Simulation summary

Within vdW-DF2, HgGdCsSe3 in #63 is found to have a cell parameter a of 4.471 Å, a cell parameter along the b axis of 16.397 Å and a lattice parameter c of 11.573 Å. Experiment gives it a = 4.276, b = 15.877, c = 11.114 Å (153 K, diffraction, on the paper's own axes).

elpasolite BiAgCs2Cl6 (r2SCAN+rVV10 optimized structure) was studied in hybrid DFT (HSE06), where its calculated energy band gap equals 2.77 eV. When it is measured, the optical gap is 2.5 eV (from a Tauc plot for an indirect gap, at an unstated temperature, by diffuse reflectance, on a single crystal).

La4FeSb2S10 in Pbcm was studied in r2SCAN0, where its cell parameter a equals 15.078 Å, its cell parameter along the b axis equals 7.664 Å and its lattice parameter c equals 13.414 Å. Experimentally, La4FeSb2S10 (Pbcm) has a = 15.066, b = 7.59, c = 13.341 Å (293 K, diffraction, on the paper's own axes).

IrSi3 in #186 was studied in revPBE, where its net magnetic moment μ equals 0.00 Bohr magnetons per atom.

Ga2SrS4 in #70 was studied in revPBE, where its cell volume per atom equals 25.2 Å³/atom.

Within rev-vdW-DF2, fcc PdH is found to have an elastic constant C33 of 211 GPa, an elastic constant C44 of 60.1 GPa and an elastic constant C66 of 60.1 GPa.

Pb in #225 was studied in DFT (r2SCAN), where its aggregate shear modulus equals 10.8 GPa, its isotropic Young's modulus equals 29.9 GPa, its polycrystalline Poisson's ratio ν equals 0.388, its elastic constant C11 equals 51.5 GPa, its elastic constant C12 equals 40.8 GPa and its elastic constant C13 equals 40.8 GPa. As measured, it has a shear modulus of 5.39 GPa (298 K), a Young's modulus of 16 GPa, a Poisson's ratio of 0.44 (fcc), a C11 of 48.8 GPa (fcc, 300 K) and a C12 of 42.3 GPa (at room temperature, on a single crystal).

Within DFT-PBEsol, InP (remark: without LO-TO splitting) is found to have a highest phonon wavenumber at q = 0 (without LO–TO splitting) of 296 cm^-1. When it is measured, the highest zone-centre phonon is 306.9 cm⁻¹ (zinc blende (B3), confocal micro-Raman).

monoclinic KClO3 was studied in PET-OMat (a learned potential that was trained on PBE), at its own relaxed structure and not DFT's, where its enthalpy of formation equals -0.73 eV per atom. Experimentally, KClO3 (P21/m) has a formation enthalpy of -397.7 kJ/mol (298.15 K, National Bureau of Standards evaluation of thermochemical measurements).

InAs was studied in rev-vdW-DF2, where its cell volume per atom equals 29.0 Å³/atom. Experimentally, it has a volume of 27.79 Å³/atom (diffraction).

Within DFT-PBE, chalcanthite (CuSO4·5H2O) is found to have a spin magnetic moment of Cu of 0.69 Bohr magnetons.

weissbergite (TlSbS2) (r2SCAN+rVV10 optimized structure) was studied in hybrid DFT (HSE06) (remark: on the structure from r²SCAN+rVV10), where its high-frequency dielectric constant ε∞ equals 8.74. In the lab, TlSbS2 (P-1) shows an electronic permittivity of 10.732 (300 K, refractive index dispersion).

CuHgSe2O6 in #14 was studied in r2SCAN+D3 (remark: in its own antiferromagnetic order), where its net magnetic moment μ equals 0.00 Bohr magnetons per atom.

In2HgSe4 in #82 (r2SCAN+rVV10 optimized structure) was studied in evGW0, where its calculated direct gap Eg^dir equals 1.73 eV. Experiment gives it a band gap of 1.58 eV (experimental column of Table 2).

Within rVV10, rhombohedral TiF3 in R-3c is found to have a cell parameter a of 5.549 Å and a lattice parameter c of 13.680 Å. Experiment gives it a = 5.434, c = 13.642 Å (diffraction).

Within vdW-DF3-opt2, chalcostibite CuSbS2 is found to have a cell parameter a of 6.077 Å, a cell parameter along the b axis of 3.800 Å and a lattice parameter c of 14.371 Å. In the lab, it shows a = 6.021, b = 3.802, c = 14.501 Å (orthorhombic chalcostibite, powder XRD, on the paper's own axes).

Sn3Y5 in #193 was studied in optB86b-vdW, where its enthalpy of formation equals -0.82 eV per atom. Experimentally, Sn3Y5 (P63/mcm) has a formation enthalpy of -582.4 kJ/mol, or -0.7545 eV/atom (calorimetry).

B1 KI was studied in MS2, where its vL equals 2.60 km s⁻¹, its transverse elastic wave velocity equals 1.45 km s⁻¹ and its characteristic Debye temperature Θ equals 130 K. In experiments on it, the longitudinal speed of sound is 2.536 km/s (rock salt, single crystal, 295 K, Hill average of single-crystal constants, ultrasonic pulse), the transverse speed of sound is 1.371 km/s (NaCl structure, polycrystal, derived from elastic constants and density, VRH average) and the Debye temperature is 131 K (single crystal).

Within B3LYP, ZnAs2 in #14 is found to have an enthalpy of formation of -0.25 eV per atom. When ZnAs2 (P21/c) is measured, the formation enthalpy is -41.8 kJ/mol (single crystal, 298.15 K).

GaTb4SbS9 in #41 was studied in DFT-PBE, where its cell volume per atom equals 22.5 Å³/atom. Experimentally, it has a volume of 21.94 Å³/atom (293 K, diffraction).

IrS2 in #62 was studied in r2SCAN+rVV10, where its cell volume per atom equals 16.6 Å³/atom. As measured, it has a volume of 16.54 Å³/atom (diffraction).

monoclinic GaTe in #12 was studied in DFT-PBE, where its cell parameter a equals 19.022 Å, its cell parameter along the b axis equals 4.145 Å, its lattice parameter c equals 11.122 Å and its lattice angle β equals 109.34 degrees. When GaTe (C2/m) is measured, a = 17.404, b = 4.077, c = 10.456 Å (on the paper's own axes).

Within rVV10, ilmenite NaBiO3 in R-3 is found to have a calculated energy band gap of 0.90 eV. Measurements on it find a band gap of 2.62 eV.

Within rev-vdW-DF2, α-Nb2C in #62 is found to have a cell parameter a of 10.938 Å, a cell parameter along the b axis of 3.088 Å and a lattice parameter c of 4.965 Å.

Within optB88-vdW, RbBO2 in #167 is found to have a cell parameter a of 13.238 Å and a lattice parameter c of 7.558 Å. When RbBO2 (R-3c) is measured, a = 13.157, c = 7.743 Å (293 K, diffraction).

Within DFT-PBEsol, hcp Co is found to have a bulk modulus K of 247 GPa. Measurements on Co (P63/mmc) find a bulk modulus of 191.4 GPa (300 K).

MgCr2O4 in Cmcm was studied in r2SCAN+D3, where its cell parameter a equals 2.832 Å, its cell parameter along the b axis equals 9.458 Å and its lattice parameter c equals 9.640 Å. Experimentally, MgCr2O4 (Cmcm) has a = 2.851, b = 9.489, c = 9.679 Å (powder, X-ray diffraction, on the paper's own axes).

ZnWO4 in P2/c was studied in vdW-DF3-opt2, where its cell volume per atom equals 11.1 Å³/atom. As measured, it has a volume of 11.03 Å³/atom (diffraction).

Within DFT (LDA), η-Ni3Ti is found to have a cell parameter a of 4.977 Å and a lattice parameter c of 8.126 Å. In the lab, it shows a = 5.093, c = 8.276 Å (η, D0_24).

Within r2SCAN+rVV10, orthorhombic Sb2Se3 in Pnma (remark: the highest polar mode's) is found to have a νTO(Γ) of 230 cm^-1.

Hg2Pt in #123 was studied in vdW-DF-cx, where its cell volume per atom equals 22.0 Å³/atom. Experimentally, it has a volume of 21.33 Å³/atom (diffraction).

Within r2SCAN0, chalcopyrite SnZnP2 in #122 is found to have a cell parameter a of 5.639 Å and a lattice parameter c of 11.280 Å. In the lab, SnZnP2 (I-42d) shows a = 5.651 Å.